Calculated properties

According to PET-OMat-S (machine-learned potential), La5YAu4Hg2 (I4mm, no. 107) has a volume of 27.4 Å³ per atom.

At the HSE06 level, GeS2 (P41212) shows a theoretical bandgap energy of 2.91 eV. Experimentally, GeS2 (phase not stated) has a band gap of 3.4 eV.

At the r2SCAN+D3(BJ) level, SrPtO3 (Cmcm, no. 63) shows an electron effective mass of 1.31 m0.

According to r²SCAN, ordered In0.5Ga0.5N (R3m, no. 160) (P = 16 GPa) has a theoretical Eg^dir of 0.800 eV. In experiments on In0.5Ga0.5N (alloy, wurtzite, P63mc), the band gap is 1.75 eV (film, 295 K, optical absorption).

At the r2SCAN+rVV10 level, Sn2Ge2SSe3 (Pm, no. 6) (+2% equibiaxial strain in (001)) shows a volume of 25.5 Å³ per atom.

At the PBEsol level, KCd2InTe2Se2 (Fmm2) shows a volume of 33.0 Å³ per atom.

At the HSE06 level, spinel trizirconium tetranitride shows a theoretical Eg^dir of 1.778 eV. Experiment gives Zr3N4 (cubic (c-Zr3N4), I-43d) a band gap of 1.6 eV.

At the HSE06 level, Sc6HfZrCu4 (I4/mmm) shows a theoretical bandgap energy of 0.00 eV.